Task: estimate the HSE06 result for a 2D sheet of FeMnP2Se6.
Answer: computed band-gap energy 0.00 eV

Task: estimate the PW91 result for Co2NiCu (Pmm2).
Answer: computed band-gap energy 0.00 eV

Task: estimate the rev-vdW-DF2 result for S2Se2SnTi (P3m1, no. 156) (remark: doubtful: the gap is so narrow that the bands may be crossed or inverted).
Answer: computed band-gap energy 0.03 eV

Task: estimate the HSE06 result for ordered Cd0.25Zn0.75Se (Pm, no. 6).
Answer: computed band-gap energy 2.18 eV
In experiments on Cd0.25Zn0.75Se (alloy, F-43m), the band gap is 2.46 eV (film, 15 K, photoluminescence).

Q: What does LDA give for sodium molybdate (Na2MoO4) (Fd-3m, no. 227) (+2% biaxial strain in the (001) plane, other dimensions held)?
A: The computed band-gap energy is 4.33 eV.
When unstrained Na2MoO4 (Fd-3m) is measured, the optical gap is 4.57 eV (absorption edge from [F(R)hv]^2 plot, UV-Vis diffuse reflectance).

Task: estimate the optB88-vdW result for NiAs-type molybdenum mononitride (P63/mmc, no. 194) (-2.4% biaxial strain in the (10-10) plane).
Answer: computed band-gap energy 0.00 eV
When unstrained MoN (hexagonal, ordered, P63mc) is measured, the band gap is 0 eV (a metal, no gap).

Q: What does PBE+D3(BJ) give for ordered Sn0.5Si0.5O2 (P2, no. 3) (+1.6% biaxial strain in the (100) plane, other dimensions held)?
A: The computed band-gap energy is 2.11 eV.

Task: estimate the HSEsol result for ZnSnSb2 (I-42d).
Answer: computed band-gap energy 0.42 eV
Experiment gives it a band gap of 0.4 eV (chalcopyrite).

Task: estimate the PBEsol result for YSc2GaN4 (yttrium scandium gallium nitride) (Cm, no. 8) (at 12 GPa).
Answer: computed band-gap energy 0.43 eV

Q: What does HSE06 give for cuprite (cuprous oxide)?
A: The computed band-gap energy is 2.08 eV.
Measurements on it find a band gap of 2.17 eV.

Q: What does LDA give for TaFe2 intermetallic (Fd-3m, no. 227)?
A: The computed band-gap energy is 0.00 eV.
As measured, TaFe2 (P63/mmc) has a band gap of 0 eV (metallic, no gap).

Task: estimate the GW (G₀W₀@PBE) result for InAlSb2 (R3m) (-2% uniaxial strain along [0001]).
Answer: computed band-gap energy 0.85 eV